Formula, Symmetry, System, Theory, Remark, Theoretical bandgap [eV], experiment
Bi2Sb2Se3Te3, No. 8, -, DFT-HSE06, "doubtful: the step to a band edge, which was taken from another method's bands, may not hold here", 0.0, -
CdPdO2, No. 123, -, DFT-PBE, -, 0.0, -
TaCo, Pm-3m, -, DFT-PBEsol, not the ground state, 0.0, -
Y2ScInN4, No. 12, +2% isotropic strain within the (100) plane, DFT-PBE, -, 0.9, -
ordered Sn0.75Ge0.25O, No. 8, -, rev-vdW-DF2, -, 0.6, -
Pb2ZrSnO6, No. 25, uniaxial strain ε = +1.5% along [100], DFT-PBEsol, -, 2.6, -
ordered Mg0.5Zn0.5O, No. 160, -0.75% isotropic strain within the (10-10) plane, DFT-r2SCAN, -, 2.2, Mg0.5Zn0.5O (alloy): band gap 4.5 eV (film)
Nb4Pd3P8, No. 115, -, rSCAN, -, 0.0, -
Sn2SeTe, Pmn21, -, DFT-r2SCAN, -, 0.6, -
ZrGeSi2O8, No. 10, -1% isotropic strain within the (100) plane, PBE0@PBE, -, 4.1, -
ordered Sn0.875Ge0.125O, No. 8, -, rev-vdW-DF2, -, 1.3, -
SnGe4Pb, No. 156, -, DFT-r2SCAN, -, 0.0, -
Bi4Se3Te3, Pm, -, DFT-PBEsol, -, 0.6, -
LaAlS3, No. 119, -, GW (G0W0 from PBE), -, 1.6, -
VCrSe2, No. 12, uniaxial strain ε = -1.2% along [010], DFT-PBE, -, 0.0, -
SnS, Pnma, -, revPBE, "doubtful: the k-points may have missed a band edge, or a crossing of bands", 0.7, band gap 1.1 eV
HfZrTi2O8, No. 21, -, PBE0, -, 4.4, -
Pt2CdCoO4, No. 10, -, DFT-PBEsol, -, 0.0, -
CdZn4S5, R3m, -, DFT-PBEsol, -, 1.4, "CdZn4S5 (alloy, F-43m): band gap 3.25 eV (film, 190 nm, optical absorption)"
TaNb6N7, No. 148, P = 9 GPa, DFT (LDA), -, 0.0, -
Sc2InGaO6, No. 146, uniaxial strain ε = -2.25% along [11-20], DFT-HSE06, -, 4.8, -
ordered MgS0.5Se0.5, No. 156, -, DFT-PBE, -, 2.8, -
GaN, -, two-dimensional crystal, WC, -, 2.2, -
CSi9, No. 82, -, DFT-PBE, -, 0.8, -